Simulation summary

Measurements on SrSi2 (P4332) find a volume of 23.26 Å³/atom (diffraction). We ran OFR2 on trigonal SrSi2 in P-3m1 and found that its volume is 23.1 Å³/atom.

We ran r²SCAN+D3(BJ) on hexagonal N in P6_3/mmc (uniaxial strain ε = +3% along [11-20]) (remark: doubtful: two programs disagree under rev-vdW-DF2) and found that its volume is 20.4 Å³/atom.

When TiSe (P63/mmc) is measured, the volume is 17.06 Å³/atom (diffraction). When hexagonal TiSe in P6_3/mmc is calculated with rMS-RPBEl, the volume is 17.1 Å³/atom.

When SnCSi in Imm2 is calculated with DFT (PBEsol), the volume is 17.0 Å³/atom.

When tetragonal YLaRu2Sn2 in P4mm is calculated with DFT-LDA, the volume is 22.8 Å³/atom.

When monoclinic MgPb2SnS4 in P2/m (uniaxial strain ε = +2.4% along [100]) is calculated with DFT-LDA, the volume is 22.8 Å³/atom.

We ran DFT (PBEsol) on InAl3P2Sb2 in Cm and found that its volume is 25.6 Å³/atom.

When cubic Ir4Sn3Pb5 in P-43m is calculated with PET-MAD-S 1.6 (machine-learned potential), the volume is 23.4 Å³/atom.

Measurements on SrTiO3 (Pm-3m) find a volume of 11.91 Å³/atom (diffraction). When rhombohedral SrTiO3 in R-3c is calculated with r²SCAN+D3(BJ)-ATM, the volume is 11.8 Å³/atom.

We ran DFT-LDA on MgPb2S2Se in Immm and found that its volume is 23.2 Å³/atom.

We ran SOGGA11 on tetragonal Li2NaAuO in P4/mmm and found that its volume is 14.7 Å³/atom.

We ran r2SCAN meta-GGA on YRu2GaSi in I4mm and found that its volume is 17.2 Å³/atom.

We ran PET-OMat-S (machine-learned potential) on CdMg3Te4 in Pmm2 and found that its volume is 35.0 Å³/atom.

When InAlS2 in Cm is calculated with DFT-LDA, the volume is 22.5 Å³/atom.

We ran HSE06 hybrid DFT on Cd2Si2PSb2As in C2 and found that its volume is 26.2 Å³/atom.

We ran DFT-LDA on hexagonal SrCuP in P-6m2 and found that its volume is 19.4 Å³/atom.